Computed values

1. La3Sn (Pm-3m): r2SCAN meta-GGA volume 32 Å³/atom; vs expt.: volume = 33.65 Å³/atom (diffraction)
2. lanthanum palladium silicide (LaPd2Si2) (I4/mmm, No. 139): DFT-LDA net magnetic moment 0.0 μB/atom
3. ZnMoN2 (P63/mmc): HSE06 hybrid DFT volume 10 Å³/atom
4. lutetium copper telluride (LuCuTe2) (P3m1, No. 156), temperature: 600, doping: 20: r2SCAN meta-GGA complexity factor with 10²⁰ electrons per cm³ at 600 K 10.1, ratio of the best axis's peak power factor with electrons at 600 K to the worst axis's at that doping 45.0, complexity factor with 10²⁰ holes per cm³ at 600 K 1.7, ratio of the best axis's peak power factor with holes at 600 K to the worst axis's at that doping 1.0
5. strontium pyroniobate (Ima2, No. 46): r2SCAN meta-GGA net magnetic moment 0.0 μB/atom
6. A15 Nb3Sb: GGA-PBEsol phonon-limited resistivity at 300 K 65 μΩ cm; vs expt.: resistivity = 72 μΩ cm (single crystal, 300 K, four-probe ac)
7. Ce3B2N4 (Immm): r2SCAN meta-GGA (remark: the magnetic order is undecided) largest atomic moment 0.74 μB, size of the spin polarisation at Fermi level 0.0 %
8. scandium rhodium iridium phosphide (Sc2Rh4IrP2) (P4/mmm, No. 123), wavelength: 450, thickness: 10: GGA-PBEsol least plasma energy over polarisations 3.58 eV, reflectance at 450 nm 56 %, plasmonic quality −ε1/ε2 at 450 nm 0.26, lightness L* 81, redness a* 2, yellowness b* 2
9. MnInAsSe (R3m): r2SCAN meta-GGA density 4.99 g/cm³, energy above competing phases 51 meV/atom, cohesive energy 3.37 eV/atom
10. cesium rubidium aluminum chloride (Cs2RbAlCl6) (Fm-3m, No. 225): r²SCAN+rVV10 volume 31 Å³/atom
11. Sc2Ni4PbSn intermetallic (P4/mmm, No. 123): r2SCAN meta-GGA formation energy -0.4 eV/atom
12. barium tin oxide (BaSn2O3) (R-3m, No. 166): r2SCAN meta-GGA formation energy -1.8 eV/atom
13. Ba2Ge2TeO9 (I222, No. 23): r2SCAN meta-GGA density 5.75 g/cm³, energy above competing phases 103 meV/atom, cohesive energy 4.89 eV/atom
14. Ca2Mg2ZrN4 (R-3m): GGA-PBEsol calculated band gap 1.1 eV
15. calcium beryllium arsenide (CaBe2As2) (P-3m1, No. 164): HSE06 hybrid DFT calculated band gap 1.2 eV
16. AlNb2O2(PO4)3 (P1): r2SCAN meta-GGA (remark: without LO-TO splitting) highest zone-center phonon frequency 1234 cm-1
17. Nb3Be2 intermetallic (P4/mbm, No. 127): PBEsol with the coupling to phonons Sommerfeld coefficient γ 18.16 mJ/(mol K²)
18. LiDySiO4 (Pnma): r2SCAN meta-GGA volume 12 Å³/atom
19. YbAg5 intermetallic (P63mc, No. 186): PBEsol, Reuss's bound at 300 K Reuss bulk modulus at 300 K by PBEsol 83.5 GPa
20. Hf2CoGa8 (P4/mmm): r2SCAN meta-GGA net magnetic moment 0.0 μB/atom
21. PbSi3O8 (Immm, No. 71): r2SCAN meta-GGA hole mass in the heaviest direction 2.23 mₑ, holes' distance to the next band at their edge 0.59 eV, electrons' least distance to the next band, among the states near their edge 2.16 eV, holes' least distance to the next band, among the states near their edge 0.34 eV, distance from the electrons' edge to the other spin's 0.00 eV, distance from the holes' edge to the other spin's 0.00 eV
22. LuRb3Ge3O9 (C2, No. 5): r2SCAN meta-GGA electronic permittivity 2.74, lowest optical vibration at Γ -97 cm⁻¹, highest vibration at Γ, with the longitudinal shift 881 cm⁻¹
23. cesium yttrium actinium sulfide (Cs2YAcS4) (R-3m, No. 166): r2SCAN meta-GGA density 4.57 g/cm³, energy above competing phases 36 meV/atom, cohesive energy 4.73 eV/atom
24. thallium cadmium tin selenide (Tl2CdSnSe4) (I-42m, No. 121): HSE06 hybrid DFT calculated least direct gap 1.23 eV; vs expt.: band gap = 1.39 eV (optical)